Simulation summary

Task: estimate the r²SCAN+rVV10 result for elemental bismuth (P6/mmm, No. 191).
Answer: calculated E_g 0.0 eV
As measured, Bi (phase not stated) has a band gap of 0.8 eV (monolayer, planar honeycomb bonded to SiC(0001), topologically nontrivial gap).

Q: What does r²SCAN+rVV10 give for LiMnH2F6 (P-1)?
A: The energy above the convex hull of competing phases is 24 meV atom⁻¹.

Q: What does r²SCAN+U fit to orders give for TiVF6 (P312, No. 149)?
A: The width of the magnon spectrum from mapping the energies of magnetic orders onto a spin model is 26 meV, the Curie-Weiss temperature from energy mapping is 112 K and the magnon stiffness by total-energy mapping analysis is 111 meV Å².

Q: What does r²SCAN+U give for BaLaCrO4 (Cmc21)?
A: The volume is 14 Å^3/atom.

Q: What does r²SCAN give for ZnCl2 (Pna21)?
A: The crystal density is 2.92 g/cm^3, the energy above the convex hull of competing phases is -746 meV atom⁻¹ and the energy of cohesion is 2.74 eV/atom.
When it is measured, the density is 2.98 g/cm³ (δ, calculated from lattice parameters). When ZnCl2 (phase not stated) is measured, the cohesive energy is 2.73 eV per atom (heats of formation).

Task: estimate the HSE06 result for K2MgSn (P63/mmc, No. 194).
Answer: calculated E_g 0.2 eV

Q: What does r²SCAN give for Pd2Tl (Pnma, No. 62)?
A: The crystal density is 13.30 g/cm^3, the energy above the convex hull of competing phases is 19 meV atom⁻¹, the energy of cohesion is 3.67 eV/atom and the DOS(E_F) is 0.42 per eV per atom.

Task: estimate the r²SCAN result for LaCu7O12 (Im-3, No. 204).
Answer: E_form -1.0 eV/atom

Q: What does r²SCAN give for CaPt2In (Cmc21, No. 36)?
A: The E_form is -0.8 eV/atom.

Task: estimate the HSE06 result for KZn4As3 (R-3m, No. 166).
Answer: calculated E_g^dir 0.69 eV

Q: What does GGA-PBE give for B2 lanthanum monotelluride?
A: The net magnetic moment μ is 0.2 μB per atom.

Q: What does GGA-PBE give for CaCrO2 (P2/c)?
A: The maximum local moment m_max is 2.81 Bohr magnetons, the saturation magnetization is 0.00 T and the FM stabilisation energy against the most favourable competing order is -167.8 meV per magnetic atom.

Q: What does r²SCAN give for BaCuSe2 (Cmce)?
A: The E_form is -1.2 eV/atom.

Task: estimate the r²SCAN result for Ta3CoB3 (Cmcm, No. 63).
Answer: crystal density 13.67 g/cm^3, energy of cohesion 7.49 eV/atom and DOS(E_F) 0.27 per eV per atom

Task: estimate the r²SCAN+U result for Ca2CoO4 (P21/c, No. 14) (remark: the magnetic order is undecided).
Answer: maximum local moment m_max 2.35 Bohr magnetons, saturation magnetization 0.00 T and FM stabilisation energy against the most favourable competing order 0.0 meV per magnetic atom

Task: estimate the PBEsol+DMFT at 600 K result for Sr2NiSbO6 (I4/m, No. 87) (double counting: following, kelvin: 600).
Answer: magnetic-ion contribution to the states at the poorer edge of that gap 0.0 %

Q: What does r²SCAN+U+rVV10 give for Tl5CrCl8 (Cmmm, No. 65)?
A: The net magnetic moment μ is 0.0 μB per atom.

Q: What does GGA-PBE give for trirutile lithium hexafluorotitanate?
A: The calculated E_g is 4.5 eV.

Task: estimate the PBEsol, harmonic result for ZrRh2Be (Fm-3m, No. 225) (element: Be).
Answer: DFT-PBEsol per-axis ⟨u²⟩^(1/2) of Be at T = 298 K 0.105 angstrom

Task: estimate the r²SCAN result for LiMn2O4 (Fd-3m).
Answer: E_form -2.1 eV/atom
As measured, LiMn2O4 (Fd-3m) has a formation enthalpy of -1381 kJ/mol (298 K).

Task: estimate the GGA-PBE result for Sc5In3 (P63/mcm).
Answer: volume 24 Å^3/atom

Q: What does r²SCAN give for Th4U3Tc3 (P63mc, No. 186) (without spin polarization)?
A: The modulus of rigidity is 32.2 GPa and the Young's modulus is 85.7 GPa.

Q: What does r²SCAN give for chromium dichloride (Cc, No. 9)?
A: The net magnetic moment μ is 0.0 μB per atom.

Task: estimate the r²SCAN result for ScPdAl (P63/mmc).
Answer: E_form -0.8 eV/atom

Q: What does r²SCAN+U give for MnHPO3 (R-3, No. 148)?
A: The volume is 12 Å^3/atom.
In the lab, MnHPO3 (P21/c) shows a volume of 11.80 Å³/atom (diffraction).

Task: estimate the r²SCAN+U result for LiMnRe3O12 (P1, No. 1).
Answer: volume 21 Å^3/atom

Q: What does r²SCAN give for Ti4TcSi3 (I4/mcm, No. 140)?
A: The E_form is -0.8 eV/atom.

Task: estimate the HSE06 result for K3Au3Sb2 (R-3m).
Answer: calculated E_g^dir 1.55 eV

Q: What does r²SCAN give for tetragonal perovskite sodium metatantalate?
A: The modulus of rigidity is 121 GPa and the Young's modulus is 288 GPa.

Task: estimate the r²SCAN with independent particles and HSE06's gap, where absorption reaches 1 per μm result for Hg2PtI6 (P-1, No. 2) (gap: HSE06, wavelength: 589, thickness: 500) (remark: by direct transitions alone, 0.37 eV above the indirect gap).
Answer: threshold energy hν for an absorption coefficient of 1 per micron 2.41 eV

Task: estimate the r²SCAN+U+rVV10 result for Mn2O(SO4) (I41/amd, No. 141).
Answer: net magnetic moment μ 0.0 μB per atom

Task: estimate the r²SCAN result for Nb2VGeB4 (P-6m2).
Answer: modulus of rigidity 145 GPa and Young's modulus 363 GPa